DFT results

When a (100)-oriented surface of SnHfO4 (space group Cmmm) (10.2 Å slab) is calculated with GGA-PBEsol, the computed band gap is 1.17 eV.
We ran DFT-LDA on the (10-10) surface of SnPb2Si3Ge6 (space group P31m) (18.7 Å film) and found that its computed band gap is 0.00 eV.
We ran GGA-PBEsol on spinel zinc gallate and found that its computed band gap is 2.25 eV.
As measured, bulk CuBiOTe (P4/nmm) has an optical gap of 0.4 eV (optical absorption). When the (100) surface of CuBiOTe (space group P4/nmm) (10.0 Å film) is calculated with GGA-PBEsol, the computed band gap is 0.00 eV.
We ran PBE+D3 on the (010) surface of Ga2AlSb3 (space group Imm2) (19.5 Å film) and found that its computed band gap is 0.51 eV.
We ran PBE+D3(BJ) on a freestanding sheet of lithium hydroxide (space group P4/nmm) (3 monolayers) and found that its computed band gap is 3.90 eV.
When the (100) surface of InGaSTe (space group Pmn21) (8.2 Å film) is calculated with PBE0@PBE, the computed band gap is 1.63 eV.
We ran rev-vdW-DF2 on a (100)-oriented surface of Ga2Sc2Li (space group P4/mbm) (6.9 Å slab) and found that its computed band gap is 0.00 eV.
When barium hexafluorogermanate (space group R-3m) is calculated with PBE+D3, the computed band gap is 5.40 eV.
We ran HSE06@PBE on HgCaCs2F6 (space group Fm-3m) and found that its computed band gap is 5.34 eV.
We ran DFT-LDA on GeSb2Te4 (space group R-3m) and found that its computed band gap is 0.00 eV.
When ZnTe0.5Se0.5 (alloy, F-43m) is measured, the band gap is 2.12 eV. We ran PBE+U on ordered ZnTe0.5Se0.5 (space group P-4m2) and found that its computed band gap is 0.95 eV.
We ran WC on V2CoNi3Sn2 (space group Pn-3m) and found that its computed band gap is 0.00 eV.
We ran rev-vdW-DF2 on a freestanding sheet of Bi3SbS2Te4 (space group Cm) (2 monolayers) and found that its computed band gap is 0.49 eV.
In experiments on bulk CsCl (Pm-3m), the band gap is 8.3 eV. When the (110) surface of rock-salt CsCl (space group Fm-3m) (14.6 Å film) is calculated with HSE, the computed band gap is 5.43 eV.
When a (11-20)-oriented surface of 2H delafossite copper indium oxide (6.6 Å slab) is calculated with GGA-PBE, the computed band gap is 0.35 eV.
When a (11-20)-oriented surface of ordered Ga0.5Al0.5N (space group P3m1) (6.3 Å slab) is calculated with DFT-LDA, the computed band gap is 2.13 eV.
When SiC (P63mc) is measured, the band gap is 3.3 eV (2H, 298 K, indirect, approximate). When 2H-silicon carbide (space group P6_3mc) is calculated with HSE06@PBE, the computed band gap is 3.20 eV.
We ran DFT-LDA on HfZrSe4 (space group P21/m) (remark: doubtful: the gap is so narrow that the bands may be crossed or inverted) and found that its computed band gap is 0.04 eV.
When a (001) film of TiSi (about 10 Å thick, with Sn for the outermost Si) is calculated with GGA-PBE, the computed band gap is 0.00 eV.
When a freestanding sheet of Ta2PdS2Se4 (space group C2/m) (number of layers: 1) is calculated with PBE+D3(BJ), the computed band gap is 0.00 eV.
We ran HSE on a sheet of ZrTiSn2S4Se4 and found that its computed band gap is 0.25 eV.
When a (010)-oriented surface of AlBN2 (space group Cm) (4.1 Å slab) is calculated with optB88-vdW, the computed band gap is 1.30 eV.
When a (010)-oriented surface of Ga3InAs3Sb (space group Cm) (10.4 Å slab) is calculated with GGA-PBEsol, the computed band gap is 0.62 eV.
When the (010) surface of AlGaAs2 (space group Cm) (7.9 Å film) is calculated with HSE06@PBE, the computed band gap is 2.21 eV.
We ran GGA-PBE on the (010) surface of NbMoAs2 (space group P21/m) (3.5 Å film) and found that its computed band gap is 0.00 eV.
When Ni3TeP3Cl3 (space group R3) is calculated with DFT-LDA, the computed band gap is 0.00 eV.
We ran GGA-PBE on TiHfSnSr3O9 (space group Amm2) and found that its computed band gap is 2.91 eV.
When AlAs (F-43m) is measured, the band gap is 2.13 eV (zincblende, 300 K, indirect). When zinc-blende aluminum arsenide (space group F-43m) is calculated with PW91, the computed band gap is 1.60 eV.
Experimentally, bulk ZrO2 (P21/c) has a band gap of 5.5 eV. We ran HSE06@PBE on a (001)-oriented surface of monoclinic zirconium dioxide (space group P2_1/c) (7.8 Å slab) and found that its computed band gap is 5.80 eV.
We ran DFT-LDA on IrRuO4 (space group P-42_1m) and found that its computed band gap is 0.00 eV.
In the lab, bulk InSb (sphalerite, F-43m) shows a band gap of 0.17 eV (300 K, direct). When the (11-20) surface of wurtzite InSb (space group P63mc) (4.7 Å film) is calculated with GGA-PBEsol, the computed band gap is 1.40 eV.